DFT results

Rb₂CuF₅ (rubidium copper fluoride) (space group P4/mmm), neutral fluorine vacancy (5-fold site), 32-atom supercell by hybrid DFT (HSE06) (remark: doubtful) → calculated width of the largest electronic gap close to EF 2.022 eV
AgNCO (space group Cmcm), Cl substituting for O, 12.5% Cl by TASK → calculated width of the largest electronic gap close to EF 2.793 eV, calculated HOMO-LUMO gap 0.000 eV; vs experiment: undoped AgNCO (Cmcm): optical gap 4.0 eV (optical)